compound; symmetry; system; method; remark; calculated band gap [eV]; lab value
AlB2-type ZrB₂; -; under uniaxial strain of -1.6% in the [11̄00] direction; hybrid DFT (HSE06); -; 0.00; -
Mg₂TiO₄; C2/m, no. 12; -; hybrid DFT (HSE06); -; 4.33; -
SrPbHf2O6; Imm2; -; hybrid DFT (HSE06); -; 4.60; -
Mn₃Pt₂; P4/mmm, no. 123; under uniaxial strain of -1% in the [100] direction; WC; "not the ground state; doubtful"; 0.00; -
Ba2Mg2P2O; I4/mmm; -; DD-r2SCANH; -; 1.29; -
La₂Ni₂O₃N; Fmmm, no. 69; -; hybrid DFT (HSE06); -; 0.00; -
Y₃GaO₆; Cmc2₁, no. 36; under an applied pressure of 4 GPa; DD-r2SCANH+SOC; -; 6.77; Y3GaO6 (Cmc21) at ambient pressure: band gap = 5.49 eV (powder, UV-visible absorption)
ZnO; R3m, no. 160; -; hybrid DFT (HSE06); -; 2.50; ZnO (P63mc): band gap = 3.3 eV (298 K)